Simulation summary

## Sn3Ge4C (space group P3m1, No. 156), +2% [0001] uniaxial strain
HSE06 results
energy relative to the unstrained cell: 4.462 meV/atom
uniaxial stress, positive in tension: 2.898 GPa

## delafossite AgAlO2 (space group R-3m, No. 166)
BLYP results
mean electronic relative permittivity: 5.615
long-wavelength refractive index (mean over directions): 2.370
birefringence (extraordinary less ordinary index): -0.106

## Li2MgThTe4 (space group P2/m, No. 10)
r²SCAN results
density: 5.602 g/cm³
mean distance to the nearest neighbour: 3.015 Å
lattice constant a: 7.451 Å
lattice constant b: 4.396 Å
lattice constant c: 7.476 Å
β of the conventional cell: 109.1 °

## HfW2C2 (space group Immm, No. 71)
r²SCAN results
density: 14.76 g/cm³
mean distance to the nearest neighbour: 2.151 Å
lattice constant a: 3.113 Å
lattice constant b: 4.247 Å
lattice constant c: 9.706 Å
mean distance from the Hf site to its 4 nearest neighbours: 2.246 Å

## Mg2SnPb3As4 (space group Pm, No. 6)
r²SCAN results
bulk modulus: 36 GPa

## Lu2C3N6 (space group C2/m, No. 12)
SevenNet-0 (machine-learned potential) results
shear modulus (Hill average): 42.44 GPa
Young's modulus (Hill average): 113.3 GPa
Poisson's ratio (Hill average): 0.335
longitudinal speed of sound in a polycrystal: 5.417 km/s
transverse speed of sound in a polycrystal: 2.698 km/s
elastic Debye temperature: 391.9 K

## Ca5NbO6 (space group C2/m, No. 12), +1.2% [100] uniaxial strain
r²SCAN results
lowest optical phonon at the zone centre (negative if imaginary): 108.3 cm⁻¹

## Fe3Al (space group Fm-3m, No. 225), +3.6% (111) biaxial strain
MEAM (force field) results
volume: 12.6 Å³/atom

## 2H-WSe2 (space group P63/mmc, No. 194), +2.25% (0001) biaxial strain
r2SCAN+D3(BJ) results
lattice constant a: 3.373 Å
lattice constant c: 12.95 Å
density: 8.891 g/cm³
mean distance to the nearest neighbour: 2.546 Å
shortest distance from Se to its first shell of neighbours: 2.546 Å
longest distance from Se to its first shell of neighbours: 2.546 Å
measured: unstrained WSe2 (2H hexagonal, P63/mmc): a = 3.282, c = 12.96 Å (quoted from earlier work); unstrained WSe2 (P63/mmc): density = 9.32 g/cm³

## W4V2CN5 (space group P3m1), on the lattice of Nb4V2CN5
PBEsol results
resistivity from phonons at 300 K (in the basal plane): 19.59 μΩ cm
resistivity from phonons at 300 K (along c): 268.6 μΩ cm
electron-phonon coupling constant λ: 0.522
electrons' mean free path at 300 K: 4.809 nm

## Cd5SSeTe3 (space group R3m, No. 160)
BEEF-vdW results
formation energy: -0.50 eV/atom

## CsRbLi2Te2 (space group P4mm)
r²SCAN results
lattice constant a: 5.011 Å
lattice constant c: 8.196 Å
density: 3.933 g/cm³
mean distance to the nearest neighbour: 3.173 Å
mean distance from Cs to its 14 nearest neighbours: 4.022 Å

## CsGaSe2 (space group C2/c), at 1.5 GPa
r²SCAN results
lattice constant a: 7.429 Å
lattice constant b: 12.31 Å
lattice constant c: 6.135 Å
density: 4.689 g/cm³
mean distance to the nearest neighbour: 2.723 Å
shortest distance from Ga to its first shell of neighbours: 2.408 Å
measured: CsGaSe2 (C2/c): a = 7.65 Å (293 K, powder X-ray diffraction, on the paper's own axes)

## CuAlSnSe4 (space group I-4, No. 82), +2% (001) biaxial strain
PBEsol results
remark: without LO-TO splitting
highest zone-center phonon: 336 cm-1

## TiW2Mo2C5 (space group P3m1, No. 156)
r2SCAN+SOC results
magnetic moment: 0.06 μB/atom

## AlInGa2N2As2 (space group Pm, No. 6), +4.5% (001) biaxial strain
PBEsol results
remark: without LO-TO splitting
highest zone-center phonon: 530 cm-1